Simulation summary

hexagonal WRu5 (P-62m), (10-10) surface, film thickness 16.3 Å
functional: PBEsol
work function: 4.56 eV

TaRuRhGa (I-4m2), (100) surface, 4.1 Å film
functional: PBEsol
work function: 4.56 eV

In2Te, (110) film, about 12 Å thick, with Ag for the outermost In
functional: rMS-RPBEl
remark: doubtful
work function: 4.20 eV

tetragonal Mn4Al3 (I4/mmm), (101) surface, film thickness 8.4 Å
functional: PBEsol
work function: 4.24 eV

tetragonal CaRuBN (P4/nmm), (100) surface, film thickness 3.6 Å
functional: v2-sregTM
work function: 3.20 eV

orthorhombic Au3In5Sb (Imm2), (100) surface, film thickness 9.3 Å
functional: PBEsol
work function: 4.38 eV

Sc2SbSe (Pmmn), (001) surface, 20.7 Å film
functional: r²SCAN
work function: 4.53 eV

cubic MgRhNiIn (F-43m), (110) surface, film thickness 4.4 Å
functional: r2SCAN+rVV10
work function: 4.02 eV

tetragonal CoPt3 (I4/mmm), (100) surface, film thickness 5.7 Å
functional: r2SCAN+rVV10
work function: 5.33 eV

rhombohedral Zr3TaTe8 (R-3m), freestanding sheet, 2 monolayers
functional: r2SCAN+SOC
work function: 4.74 eV

tetragonal V5Al3 (I-4m2), (100) surface, film thickness 7.4 Å
functional: WC
work function: 4.14 eV

PtAl2, (311) film, about 7 Å thick, with In for the outermost Al
functional: r²SCAN
work function: 4.39 eV

MnFe2Ga (Fm-3m), (110) surface, 6.0 Å film
functional: PBEsol
remark: not the ground state
work function: 4.82 eV

C14 Laves phase ScTc2 (P63/mmc), (10-10) surface, 13.5 Å film
functional: r²SCAN
work function: 3.67 eV

Hf5MoN6 (P-62m), (10-10) surface, 4.6 Å film
functional: r2SCAN+SOC
work function: 3.85 eV

tetragonal PbSe2 (I4/mcm), (100) surface, film thickness 6.4 Å
functional: PBEsol
work function: 4.87 eV

trigonal PoSbBr (P3m1), freestanding sheet, 3 monolayers
functional: rVV10
remark: doubtful
work function: 6.57 eV

rhombohedral SrMgPd2 (R-3m), (11-20) surface, film thickness 13.5 Å
functional: PBEsol
work function: 3.56 eV

orthorhombic ScZr4In (Cmmm), (010) surface, film thickness 7.1 Å
functional: LDA
work function: 3.45 eV

CoPdSi4 (R-3m), (11-20) surface, 3.9 Å film
functional: PBEsol
work function: 4.67 eV

rhombohedral BaCu (R-3m), (11-20) surface, film thickness 8.7 Å
functional: HSE06
work function: 2.47 eV
experimental value: BaCu (P63/mmc): work function = 2.5 eV

Ni3Ti-type TiPt3, (0001) surface, film thickness 15.7 Å
functional: HSEsol
work function: 5.44 eV
experimental value: TiPt3 (Pm-3m): work function = 5.02 eV (single crystal, (111) face, ultraviolet photoelectron spectroscopy)

monoclinic Pt3S2Se2Te2 (Cm), (010) surface, film thickness 7.7 Å
functional: PBEsol
work function: 5.13 eV

trigonal Sc2Pt3Sn (P-3m1), (10-10) surface, film thickness 11.9 Å
functional: r2SCAN+SOC
work function: 4.06 eV

orthorhombic LaNiGe2 (Pnma), (001) surface, film thickness 15.7 Å
functional: LDA
work function: 3.87 eV

V2GaC (P63/mmc), (11-20) surface, 4.4 Å film
functional: LDA
work function: 4.49 eV

NiTi (P21/m), (100) surface, 5.6 Å film
functional: PBEsol
work function: 3.18 eV

hexagonal Mg2PtSn (P63/mmc), (11-20) surface, film thickness 11.5 Å
functional: r2SCAN+SOC
work function: 4.18 eV

tetragonal Au4Cu (I4/mmm), (101) surface, film thickness 8.5 Å
functional: PBEsol
work function: 5.06 eV

hexagonal Co3Ag (P-6m2), (11-20) surface, film thickness 5.2 Å
functional: HSE06
work function: 4.31 eV

tetragonal Pd4Ni (I4/mmm), (001) surface, film thickness 9.3 Å
functional: vdW-DF-cx
work function: 5.12 eV

orthorhombic WCo3 (Pmmn), (100) surface, film thickness 6.1 Å
functional: r²SCAN
work function: 4.92 eV